First-principles data

compound	space group	system	method	remark	result	experiment
manganese metagermanate ilmenite	-	-3.6% uniaxial strain along [0001], other dimensions held	r2SCAN	-	mean NN distance 1.903 angstrom; shortest O–neighbor distance in the first coordination shell 1.864 angstrom; maximum first-shell O–neighbour separation r_max 2.058 angstrom	-
Ru5Cu2Al3	No. 10	-	rSCAN	-	electronic density of states near the Fermi level (within about 0.2 eV) 0.995 states/eV per atom	-
In2O3	Pnma	-	HSE06@PBE	doubtful: a single step from semilocal orbitals may not be sound here	calculated band gap 0.6 eV	In2O3 (cubic bixbyite, Ia-3): band gap = 2.9 eV
ordered Mg0.5Zn0.5O	No. 8	-3% biaxial strain in the (001) plane	rigid-ion Morse (force field)	-	atomic volume 12 Å³ per atom	-
Mn2ReCSn	P4/mmm	-0.5% biaxial strain in the (001) plane	PW91	-	net spin moment 0.6 μ_B/atom	-
K2Na3Ag3Se4	Cm	-1% biaxial strain in the (001) plane	PBE	-	maximum first-shell Se–neighbour separation r_max 2.859 angstrom; lattice strain Δd/d0 of the (001) planes 0.741 %	-
HfGeSiTe6	No. 3	-	MACE-MPA-0 (machine-learned potential)	-	E_form 0.0 eV/atom	-
InSc3Al2N6	No. 156	-	PET-OMAD-S (machine-learned potential)	-	elastic constant C44 38.34 GPa	-
SrH4O3	No. 26	+1.6% biaxial strain in the (100) plane	PET-OMat-S+D3(BJ) (machine-learned potential)	-	atomic volume 10 Å³ per atom	-
Sn2S3Se	Pm	-	PBEsol+D3	-	calculated band gap 0.9 eV	-
disilver carbonate (Ag2CO3)	No. 11	+1.5% biaxial strain in the (100) plane	HSE06@PBE	-	calculated band gap 1.8 eV	Ag2CO3 (P21/m): optical gap = 2.36 eV (from a Tauc plot for an indirect gap, at an unstated temperature, by diffuse reflectance, on a powder)
tetragonal PbTiO3	P4mm	-	GW (G0W0 from PBE)	-	calculated lowest direct bandgap 4.541 eV	-
yttrium orthoniobate (YNbO4)	No. 115	-	revPBE	doubtful	electron effective mass 0.63 m₀	-
GeSc2S4	I-4m2	-	r2SCAN	doubtful: it includes the strain energy of another functional's geometry	E_form -1.6 eV/atom	-
ordered Zr0.75Ti0.25O2	No. 38	-1.5% uniaxial strain along [100], other dimensions held	PBE	-	mean NN distance 2.006 angstrom; shortest O–neighbor distance in the first coordination shell 1.939 angstrom; maximum first-shell O–neighbour separation r_max 2.087 angstrom	-
MnBi2Se4	No. 166	-	LDA	-	maximum atom-resolved spin moment 4.251 Bohr magnetons	MnBi2Se4 (C2/m): ordered moment = 3.45 μB (single crystal, for Mn, 4.2 K, single-crystal neutron diffraction)